{"compound": "ordered Nb3Mo0.5W1.5", "space_group": "Amm2", "method": "LDA (VWN)", "density of states within about 0.2 eV of the Fermi energy [states/eV per atom]": 0.799}
{"compound": "BiOF", "space_group": "R-3m", "method": "r2SCAN", "mean atomic volume [Å^3/atom]": 15.4, "lab value": "BiOF (P4/nmm): volume 14.66 Å³/atom (diffraction)"}
{"compound": "HfSn2O6 (hafnium tin oxide)", "space_group": "P-31m", "system": "+2.4% strain along the [0001] axis, no transverse cell relaxation", "method": "N12", "computed E_gap [eV]": 3.05}
{"compound": "Rb2LiBi intermetallic", "space_group": "Cmcm", "method": "PBEsol", "Hill-averaged shear modulus G_H [GPa]": 6.59, "Hill-averaged Young's modulus [GPa]": 16.86, "ν (Hill average)": 0.279, "polycrystalline P-wave velocity [km/s]": 2.317, "transverse elastic wave velocity in the polycrystal [km/s]": 1.283}
{"compound": "tellurium trioxide (TeO3)", "space_group": "R-3c", "system": "uniaxially strained by +1.5% along [0001]", "method": "r2SCAN", "mean atomic volume [Å^3/atom]": 11.5, "lab value": "unstrained TeO3 (R-3c): volume 11.27 Å³/atom (diffraction)"}
{"compound": "YVB4 (yttrium vanadium boride)", "space_group": "P6/mmm", "method": "LDA", "density of states within about 0.2 eV of the Fermi energy [states/eV per atom]": 0.200}
{"compound": "Sr2IrCuC (strontium iridium copper carbide)", "space_group": "P4/mmm", "method": "PBEsol", "mean atomic volume [Å^3/atom]": 22.1}
{"compound": "GaB2N2P", "space_group": "I-4m2", "system": "pressure: 6 GPa", "method": "TM", "mean atomic volume [Å^3/atom]": 9.3}
{"compound": "ordered Mg0.25Zn0.75Se0.75Te0.25", "space_group": "P3m1", "method": "WC", "E_form [eV atom⁻¹]": -0.72}
{"compound": "NbMo3", "space_group": "P4/mmm", "method": "HSE06", "mean atomic volume [Å^3/atom]": 15.9}
{"compound": "CdBeGeS4", "space_group": "I-4", "method": "r2SCAN", "crystal density [g/cm3]": 3.647, "avg. NN distance r_NN [Å]": 2.194, "lattice parameter a [Å]": 5.515, "unit-cell parameter c [Å]": 9.651, "average distance between S and its 2 nearest neighbours [Å]": 2.173}
{"compound": "Pt4Zn6LiAu intermetallic", "space_group": "I4/mmm", "method": "vdW-DF", "computed E_gap [eV]": 0.00}